First-principles data

When an I atom (bonded to Hf, and to Al of the surface; one of 3 alike) of intact adsorbed HfI4 on bare, unpassivated (0001) surface of the α polymorph of Al$_{2}$O$_{3}$ (at a coverage of 0.73/nm²) is calculated with r²SCAN ΔSCF on r²SCAN+rVV10 geometries (remark: its lab check passed, but had no case like this; at best metastable, as a reacted form is lower), the I 3d5/2 XPS binding energy referred to the vacuum level of the surface before adsorption and calibrated to a single measured peak is 624.92 eV.

We ran ωB97M-V/SMD//B3LYP-D4 on the second transition state in the aqueous cleavage of the Ge-O bond of GeH2(GeH3)-OH (a cluster model of germanium) by H2O2 (keeping its O-O bond) (3 further explicit waters, etchant at 1 mol/L, associative path; at this point: Ge-O breaks and 2 H transfers) and found that its Wiberg bond order between the central Ge and the leaving O is 0.47, its IAO atomic charge at the Ge centre is 0.68 e and its partial charge on the leaving oxygen from intrinsic atomic orbital analysis is -0.89 e.

We ran r²SCAN-D4//ωB97X-D3(BJ) on the gas-phase dissociative electron attachment e⁻ + ZrCl(OH)3 → Zr(OH)3⁻ + Cl (remark: not checked against measurements) and found that its reaction threshold energy from thermochemistry at 0 K is 4.97 eV.

When oxygen vacancy near the a-HfO$_{2}$/a-InGa$_{3}$Zn$_{2}$O$_{8}$ interface (1.0 Å into the amorphous HfO2 from interface 1, total charge +1, reaction: H in the O vacancy → the vacancy + H on a nearby anion) is calculated with HISS + transition-state theory with a kT/h prefactor (remark: one path at one site in one model; the products have a lower arrangement; not checked against measurements), the log10 k$_{r}$ (s⁻¹, ZPE-corrected, T = 125 °C) is 5.6 and the log10 k$_{r}$ (s⁻¹, ZPE-corrected, T = 400 °C) is 8.8.

We ran r²SCAN on LaRu$_{2}$As$_{2}$ [I4/mmm] and found that its unit-cell edge length a is 4.174 Å and its unit-cell parameter c is 10.962 Å. In experiments on it, a = 4.182, c = 10.59 Å (295 K, powder X-ray diffraction).

We ran r²SCAN on an O atom (bonded to 1 In, 1 Ga and 1 Zn at 1.83 to 2.18 Å) in amorphous InGaZnO4 (defect-free, quenched sample 2) (remark: such values missed their lab check; a learned potential made the glass) and found that its electric quadrupole coupling constant C_Q of the O-17 nucleus is 3.85 MHz and its η (EFG) is 0.87.

We ran rev-vdW-DF2 on the reaction IrF6* → IrF5* + F* on Al/Ir-terminated IrAl(110) (remark: the surface itself rearranges; it probably has a faster way to split) and found that its transition-state Ir–F bond length for the bond being broken is 2.45 Å, its transition-state imaginary-mode wavenumber with immobile slab atoms, sign dropped is 98 cm⁻¹, its Q$_{ads}$^TS (Bader, net) is -2.56 e and its ZPE correction to the forward barrier is -0.01 eV.

When RuF5(a) + AlH2(a) → RuF4(a) + AlH2F(a) on a Ru(0001) surface is calculated with RPBE//rev-vdW-DF2 (remark: this method puts whole depositions too far uphill), the ΔE of reaction with adsorbates at infinite separation is -2.21 eV.

When an In atom (neighbours O at 2.04, 2.18, 2.20, 2.24, 2.31 and 2.31 Å; nearest metal Zn at 3.18 Å; 5.31 Å from the defect) at an O vacancy (charge +1; the missing O was bonded to 1 In, 1 Ga and 1 Zn; nearest metals Ga at 1.9 Å, Zn at 2.3 Å, In at 2.6 Å, Zn at 3.0 Å and In at 3.5 Å) in a-In–Ga–Zn–O with cation ratio In:Ga:Zn = 4:2:3 is calculated with LAK on r²SCAN geometries (remark: not checked against measurements; a learned potential made the glass; it may ionize in a larger cell; the isotropic part lacks core polarization; this form is never the stable one in HSE06), the Fermi contact term for ¹¹⁵In is 69.1 MHz, the ¹¹⁵In A-tensor principal value (smallest by absolute value) is 66.0 MHz, the principal value of A(¹¹⁵In) with the second-largest magnitude is 66.4 MHz and the strongest principal hyperfine coupling to the indium-115 nucleus is 74.8 MHz.

We ran r²SCAN on polar orthorhombic (Pca21) Hf0.5Zr0.5O2 with Ge on 6.25% of the cation sites ((001) film at 0% biaxial strain, one quasi-random Hf15Zr15Ge2O64 cell, uniform polarization reversal with oxygen crossing the cation planes, through Pbcm) (remark: not checked against measurements) and found that its ferroelectric switching barrier is 185.8 meV per formula unit, its ΔE(reversed − initial), same dopant site occupancy is 0.2 meV per formula unit and its c-axis spontaneous polarization, half the polarization change on switching is 79.2 μC cm⁻².

When a C atom (in a molecule with no bond to the surface; bonded to O and 2 C; one of 2 alike) of intact adsorbed acetylacetone (enol) on OH-terminated amorphous SiO$_{2}$ (4.1 OH nm⁻²) (at a coverage of 0.69/nm²) is calculated with HSE06 ΔSCF on r²SCAN+rVV10 geometries (remark: its lab check passed, but had no case like this; one small patch, and a learned potential made the glass; the surface is metastable, as it has a lower form), the C 1s XPS binding energy referred to the vacuum level of the surface before adsorption and calibrated to a single measured peak is 293.15 eV.

When MoCl5 adsorbed on a full inhibitor layer of 1,2,4-triazole (bound by triazole → C2H3N3*; 2.7 per nm²), less one molecule per cell, on bare W(110) (1.48 nm² cell, gas at 10 Pa) is calculated with transition-state theory on optB88-vdW//r²SCAN+rVV10 (remark: not checked against measurements; with estimated vibrations), the log10 of the equilibrium site occupancy (fraction of sites) by the intact molecule at 400 °C, neglecting reactions is 0.0.

When Cl$_{\mathrm{i}}$ in cubic diamond (C) (net charge -1 per defect, number density 1 x 10^20/cm^3, scattering by free charge carriers excluded) is calculated with HSE06 (partly with r²SCAN force constants) + T-matrix and Boltzmann transport (remark: the same calculation in r2SCAN missed its lab check on dopants that give free carriers; from a small supercell, whose images affect the defect strongly), the relative lowering of the 300 K lattice thermal conductivity is 74 % and the extra thermal resistivity at T = 300 K is 1.1 m K/kW.

We ran HISS on an O vacancy with added 2 H near the interface of amorphous SiO2 on amorphous InGaZnO4 (5.6 Å into the amorphous SiO2 from interface 1) (remark: one site in one model; one charge is only metastable; the passivant doesn't stay bonded at the defect; includes a wider rearrangement of the stack; an unsure charge correction; the same calculation in HSE06 missed its lab check) and found that its (+4/+3) charge transition level above the VBM of amorphous InGaZnO$_{4}$ is 5.08 eV.

When rutile-phase TiO$_{2}$ containing 1 Mg in place of Ti and 1 vacant O site per 8 formula units (most stable configuration found, (101)-oriented film coherently strained on MoO$_{2}$, P1 symmetry, axes of the ideal rutile cell, monodomain, 0 K, fixed strain) is calculated with LDA (remark: the same calculation in r2SCAN+rVV10 missed its lab check; for one orientation of the dopants; the cell is polar, so this may be a frozen ferroelectric's response; undoped rutile TiO2 comes out much too soft), the mean zero-frequency dielectric permittivity ε(0) is 105, the out-of-plane ε(0) is 102, the static dielectric tensor component ε$_{aa}$ is 82.3, the b-axis static dielectric constant is 81.8 and the static dielectric constant along c is 152.

When the reaction SiH4(g) → SiH3* + H* (dissociative adsorption; SiH3 goes to the Al atom and H to the N atom) at two top atoms that surface each other across a trough (bare Al and bare N) on clean AlN(10-10) (1.23 nm² cell) is calculated with RPBE//r²SCAN+rVV10 (remark: not checked against measurements), the energy of adsorption before reaction, with negative values for bound states is -0.03 eV and the reaction energy relative to the separated reactants is -1.03 eV.